Computed values

According to r2SCAN+rVV10, a neutral aluminum-on-iridium antisite defect (AlIr) in Al₃IrHf₂ (space group P6₃/mmc, no. 194) (supercell size: 36 atoms) has a D(E) averaged from about 0.4 eV below to about 0.4 eV above EF of 0.685 states/eV per atom. According to rSCAN, a silver substitutional on tungsten (AgW) in beta-WP₂ (25% Ag substitution) (remark: doubtful: the average over energy may be far from the value at the Fermi level itself, and can even change the other way) has a D(E) averaged from about 0.4 eV below to about 0.4 eV above EF of 0.266 states/eV per atom. At the SG4 level, the (10-10) surface of FrRb2Br3 (space group P-3m1) (12.8 Å film) shows an ionization energy of 4.70 eV. According to LDA+SOC, the (010) facet of RuUB₄ (space group Cmmm, no. 65) (slab thickness = 4.7 Å) has a workfunction of 3.62 eV. According to AM05, a gallium substitutional on germanium (GaGe) (site 3 of 6) in Sn₂Ge₆Se₃Te₅ (space group Pm, no. 6) (16.7% Ga substitution) has a calculated energy of the lowest unoccupied state relative to the highest occupied state of 0.000 eV. According to PBEsol, IrTaHf₂ (space group P4/mmm, no. 123) has a lowest optical phonon frequency at Γ (imaginary shown as negative) of 104.3 cm^-1. At the PBEsol level, Bi substituting for Sn in SrSn2 (space group P-3m1) (1 in 18) shows a D(E) averaged from about 0.4 eV below to about 0.4 eV above EF of 0.196 states/eV per atom. At the HISS level, the (110) facet of Ag₅Au (space group P4/mmm, no. 123) (slab thickness = 8.2 Å) (remark: doubtful: it includes the strain energy of another functional's geometry) shows an E_surf of 0.89 J/m2. At the optB86b-vdW level, a gallium substitutional on tin (GaSn) in Sn₂CaBr₆ (space group C2/m, no. 12) (1 out of 6) (remark: doubtful: it includes the strain energy of another functional's geometry) shows an energy of substitution of 0.90 eV. At the PBEsol+DMFT level, Ru₄Mn₄Ti₄ZrHf₃ (space group P4̄3m, no. 215) shows a calculated bandgap of 0.00 eV. According to PBEsol, a tin substitutional on arsenic (SnAs) in Pt₅ZrAs (space group P4/mmm, no. 123) (1 out of 4) has a D(E) averaged from about 0.4 eV below to about 0.4 eV above EF of 0.410 states/eV per atom. According to PBEsol, a neutral zinc-on-copper antisite defect (ZnCu) (13-fold site) in Zn₂Cu₇ (space group P6̄2m, no. 189) (27-site supercell, μ_Zn at the Zn-rich limit) has an E_f of -0.13 eV. According to HSE06, BeO (space group F-43m) has a calculated bandgap of 8.70 eV. Experiment gives BeO (wurtzite, P63mc) a band gap of 10.6 eV. According to HSE06, GaAlSr₃As₄ (space group C2, no. 5) has an energy relative to the composition-weighted average of Sr₃Ga₂As₄ and Sr₃Al₂As₄ in their C2/c forms of 0.313 meV/atom. At the HSE06 level, Mg₃Sr₄ (space group I4/mmm, no. 139) (remark: doubtful: it includes the strain energy of another functional's geometry) shows a formation energy per atom of -0.01 eV/atom. At the PBEsol+DMFT level, Pd3Au3Ag3InSn5 (space group R3) shows a largest long-lived d-shell local moment in the paramagnetic state of 0.019 Bohr magnetons, a maximum equal-time d-shell moment of 0.675 Bohr magnetons and a mass enhancement m*/m of 1.005. According to LDA, RuSbAs (space group P2₁/c, no. 14) has a calculated bandgap of 0.19 eV. According to PBEsol+D3(BJ), SrCs₂Ge₂Se₄ (space group C2/m, no. 12) (remark: doubtful: it includes the strain energy of another functional's geometry) has a formation energy per atom of -1.15 eV/atom. According to AM05, Sn2SiSe2S2 (space group Cm) (remark: doubtful: it includes the strain energy of another functional's geometry) has a formation energy per atom of -0.43 eV/atom. According to HSE06, a copper substitutional on zinc (CuZn) (next to 3 S and 1 Te) in Zn₂Cd₂S₃Te (space group Pm, no. 6) (1 out of 8) (remark: doubtful: it includes the strain energy of another functional's geometry) has an energy of substitution of 1.92 eV. At the SOGGA level, a mercury substitutional on cadmium (HgCd) in CdCu₂GeSSe₃ (space group P1, no. 1) (1 out of 5) (remark: doubtful: it includes the strain energy of another functional's geometry) shows an energy of substitution of 0.66 eV. According to HSE06+D3(BJ), a neutral niobium-on-tellurium antisite defect (NbTe) in Nb₃Te₂ (space group I4/mmm, no. 139) (25-site supercell, μ_Te at the Te-rich limit) (remark: doubtful: it includes the strain energy of another functional's geometry) has an E_f of 3.85 eV. According to r2SCAN, CaTlInPbBr6 (space group R3) has a V/N of 37.0 Å^3/atom. At the AM05 level, the (100) facet of SnCs₂Br₄I₂ (space group I4/mmm, no. 139) (slab thickness = 11.9 Å) shows an ionization energy of 6.09 eV. According to HSE12s, a neutral Se-on-As antisite (site 2 of 2) in Y8As4PSe3 (space group R-3m) (32-atom cell) has a D(E) averaged from about 0.4 eV below to about 0.4 eV above EF of 0.279 states/eV per atom. At the HSE06 level, Cd₄Mg₂Se₅Te (space group Cm, no. 8) shows a formation energy per atom of -0.91 eV/atom. According to HSE06, a (110) film of Bi₄CuAu₅ (~12 Å thick, outermost Bi replaced by As) has a calculated bandgap of 0.00 eV. According to PBEsol, a neutral Te vacancy in Ag2HgSnTe4 (space group I-42m) (32-atom cell, from the pure elements) has an E_f of 1.12 eV. At the PBEsol level, a tantalum substitutional on zirconium (TaZr) (8-fold site) in Pb₃Zr₅Te (space group P6₃/mcm, no. 193) (1 out of 20) shows a D(E) averaged from about 0.4 eV below to about 0.4 eV above EF of 0.525 states/eV per atom. According to HSE06, the (010) facet of Ba₂N₂At (space group C2/c, no. 15) (slab thickness = 8.8 Å) (remark: doubtful: it includes the strain energy of another functional's geometry) has an E_surf of 0.29 J/m2. According to HSE06, ordered In₀.₅Al₀.₅P (space group Pmm2, no. 25) has a calculated largest spacing between adjacent energy levels near the Fermi level of 2.163 eV and a calculated energy of the lowest unoccupied state relative to the highest occupied state of 2.163 eV. Experimentally, In0.5Al0.5P (alloy, F-43m) has a smallest direct gap of 2.69 eV (film, 5 K). According to r2SCAN, Sn substituting for In (site 3 of 4) in PtIn5 (space group C2/m) (1 in 20) has a D(E) averaged from about 0.4 eV below to about 0.4 eV above EF of 0.258 states/eV per atom.